Computed values

ScPdCuZn (space group F-43m) / mBEEF / mean atomic volume 15.4 A^3/atom
chalcopyrite zinc silicon nitride, +1% isotropic strain within the (110) plane / r2SCAN / mean atomic volume 10.4 A^3/atom
ordered Zr₀.₅Ti₀.₅O₂ (space group No. 5), +3% isotropic strain within the (001) plane / rigid-ion Morse (force field) (remark: doubtful) / mean atomic volume 13.4 A^3/atom
RbCuC2 (space group P42/mmc) / MS2 / mean atomic volume 25.2 A^3/atom; vs measured: volume 25.13 Å³/atom (diffraction)
HfRuI₆ (space group No. 162) / HSE06+D3 / mean atomic volume 37.9 A^3/atom
Au₂SiS₃ (space group No. 36) / SCAN+rVV10 / mean atomic volume 22.4 A^3/atom
Pb₃CdSe₂Te₂ (space group No. 160) / PBEsol / mean atomic volume 37.6 A^3/atom
Rb3Li2I5 (space group Immm) / mBEEF / mean atomic volume 39.9 A^3/atom
Cd5OSe4 (space group I-4m2) / PBEsol / mean atomic volume 25.0 A^3/atom
Sc₂N (space group No. 186) / r2SCAN / mean atomic volume 16.1 A^3/atom
Be2SSe (space group P-4m2), -0.8% uniaxial strain along [110] / PBEsol+D3(BJ) / mean atomic volume 15.1 A^3/atom
gallium oxide (space group No. 160) / LAK / mean atomic volume 10.5 A^3/atom; vs measured: Ga2O3 (C2/m): volume 10.44 Å³/atom (273 K, diffraction)
TaNbCo₂Si₂ (space group No. 115), +1.5% isotropic strain within the (001) plane / MACE-MPA-0 (machine-learned potential) / mean atomic volume 15.4 A^3/atom
α-LiFeO2-type lithium indium oxide / LDA / mean atomic volume 10.5 A^3/atom
Ga₅Sb₃Se₃ (space group No. 25) / r2SCAN+SOC / mean atomic volume 28.1 A^3/atom
MgZn₄Se₃Te₂ (space group No. 160) / HISS / mean atomic volume 25.8 A^3/atom
CdSnSeTe (space group No. 160) / LDA / mean atomic volume 33.2 A^3/atom
MgAg₂GeSe₄ (space group No. 121) / SCAN / mean atomic volume 25.7 A^3/atom
TiS (space group P-6m2) / HISS+SOC / mean atomic volume 14.3 A^3/atom; vs measured: TiS (R-3m): volume 14.86 Å³/atom (diffraction)
MgCdZnSe₃ (space group No. 8) / r2SCAN / mean atomic volume 25.8 A^3/atom
GaAl₂Te₃ (space group No. 12) / r2SCAN+D3(BJ) / mean atomic volume 31.2 A^3/atom
CaCd₂ZnSe₄ (space group No. 160), external pressure of 2 GPa / rev-vdW-DF2 / mean atomic volume 27.8 A^3/atom
TaMoRuPt (space group No. 47) / r2SCAN+SOC / mean atomic volume 15.3 A^3/atom
HfTiAg (space group No. 129) / r2SCAN+SOC / mean atomic volume 18.7 A^3/atom